Computed values

Q: What does r²SCAN give for Co4GeSi7 (space group P-43m, cubic)?
A: The B0 is 192 GPa.

Q: What does r²SCAN give for Nb5S4 (space group I4/m, tetragonal)?
A: The net spin moment is 0.0 μB/atom.

Q: What does r²SCAN give for the (0001) surface plane of HfPt6Ag (space group R-3m, rhombohedral) (slab: large)?
A: The E_ads(H) from r2SCAN is -0.58 eV, the OH adsorption energy (r2SCAN) is 0.47 eV and the E_ads(H) − E_ads(OH) (r²SCAN) is -1.05 eV.

Task: estimate the r²SCAN result for Cu2SiTe3 (space group I-4m2, tetragonal).
Answer: mean atomic volume 26 Å^3/atom

Task: estimate the r²SCAN result for lithium metavanadate (LiVO3) (space group C2/c, monoclinic).
Answer: B0 20 GPa

Task: estimate the r²SCAN result for zincblende calcium telluride.
Answer: B0 27 GPa
Experiment gives CaTe (Fm-3m) a bulk modulus of 42 GPa (powder).

Task: estimate the r2SCAN+U result for FeGa3O6 (space group P2_1/m, monoclinic).
Answer: net spin moment 0.0 μB/atom

Q: What does r2SCAN+U+rVV10 give for TlCu3O4 (space group P4/mmm, tetragonal)?
A: The formation energy from the elements is -0.7 eV per atom.

Q: What does r²SCAN give for PbSm2ZrO7 (space group Pmm2, orthorhombic)?
A: The formation energy from the elements is -3.0 eV per atom.

Task: estimate the the study of adsorption in HSE06 (starting from r2SCAN's structures) result for the (0001) surface plane of Cu5S3 (space group P6_3/mmc, hexagonal).
Answer: E_ads(H) from HSE06 0.24 eV

Q: What does r²SCAN give for the (130) surface plane of orthorhombic chromium monoboride?
A: The surface energy σ is 3.2 J/m^2.

Q: What does r2SCAN+rVV10 give for the (110) surface of GaSbO4 (space group P-421m)?
A: The semi-local DFT electron affinity (EA) is 6.30 eV and the ionization potential (semilocal DFT) is 8.25 eV.

Task: estimate the GGA-PBEsol result for Na3Zr12C8O8 (space group R-3m).
Answer: net spin moment 0.0 μB/atom

Task: estimate the r²SCAN result for Au7Hg (space group P-6m2, hexagonal).
Answer: E_ads(H) from r2SCAN 0.10 eV, E_ads(O) from r2SCAN 2.20 eV and hydrogen adsorption energy minus oxygen adsorption energy with the r2SCAN meta-GGA functional -2.10 eV

Q: What does HSE06 give for SnGe2O6 (space group P4_2/mnm, tetragonal)?
A: The computed minimum direct band gap is 3.24 eV and the computed band gap with SOC is 3.24 eV.

Q: What does r2SCAN+rVV10 give for the (0001) surface of TlCu3O2 (space group P-3m1) (another cut) (remark: may be polar)?
A: The surface energy σ is 0.6 J/m^2.

Task: estimate the r²SCAN result for Ba2Zr10Sb2N5 (space group I-4m2, tetragonal).
Answer: B0 78 GPa

Task: estimate the r²SCAN result for Zr(TeO3)2 (space group P4_12_12, tetragonal) (remark: without LO-TO splitting).
Answer: highest optical phonon frequency at Γ 870 cm⁻¹

Task: estimate the r²SCAN result for KMn2Fe8GaAs4 (space group P4/m, tetragonal).
Answer: B0 87 GPa

Task: estimate the r²SCAN result for the (121) surface of Mg2TiO4 (space group Pnma) (remark: perhaps lowered by a distortion).
Answer: surface energy σ 1.3 J/m^2

Q: What does r²SCAN give for Mn2AlO6 (space group Cmmm, orthorhombic)?
A: The shear modulus is 121 GPa and the Young modulus is 309 GPa.

Q: What does r²SCAN give for GdMgBO4 (space group Pnma, orthorhombic)?
A: The D_calc is 6.07 g/cc, the energy relative to competing phases is 75 meV/atom and the crystal binding energy relative to isolated atoms is 6.47 eV per atom.

Q: What does HSE06 give for neutral V_O in indium arsenate (InAsO4) (space group P3_121, trigonal) (O-rich chemical potentials)?
A: The ΔEf is 2.4 eV.

Task: estimate the GGA-PBEsol result for Ti3MoGa4 (space group I4/mmm, tetragonal).
Answer: net spin moment 0.0 μB/atom

Q: What does HSE06 give for aluminum tantalate (AlTaO4) (space group C2/m, monoclinic)?
A: The computed minimum direct band gap is 6.09 eV.

Q: What does r²SCAN give for B6AsN4 (space group P3, trigonal)?
A: The net spin moment is 0.0 μB/atom.

Q: What does HSE06 give for TaW2MoTcO15 (space group P2_1, monoclinic)?
A: The computed minimum direct band gap is 1.77 eV.

Q: What does HSE06 give for Cu2Zn2Ge3I12 (space group P-1, triclinic)?
A: The computed minimum direct band gap is 2.62 eV and the computed band gap with SOC is 2.37 eV.

Q: What does r2SCAN+rVV10 give for the (221) surface plane of lithium orthotitanate (Li4TiO4) (space group Cmcm, orthorhombic)?
A: The surface energy σ is 0.9 J/m^2.

Task: estimate the r2SCAN+rVV10 result for the (310) surface plane of BiRh3Te2 (space group Cmcm, orthorhombic).
Answer: work function Φ 4.6 eV

Task: estimate the GGA-PBEsol result for LaNb3O9 (space group Pna2_1, orthorhombic).
Answer: D_calc 5.16 g/cc and energy relative to competing phases 24 meV/atom

Q: What does r2SCAN+U+rVV10 give for PdV2F12 (space group R-3, rhombohedral)?
A: The interlayer sliding barrier is 1.45 meV/Å².